compound & space group & case & method & calculated band gap [eV] & measured \\
\hline
orthorhombic NiSi2P3 & Imm2 & +2% uniaxial strain parallel to [100] & PBEsol+DMFT & 0.00 & - \\
tetragonal Pt2Ni4AlGe5 & I4/mmm & - & DFT-HSE06 & 0.00 & - \\
monoclinic AlBiSe & P2_1/m & -1.2% uniaxial strain parallel to [010] & HSE06+D3(BJ) & 0.56 & - \\
rhombohedral LaGaO3 & - & +3.6% uniaxial deformation along [1-100], cell otherwise fixed & DFT-HSE06 & 4.97 & unstrained LaGaO3 (Pnma): band gap 4.4 eV \\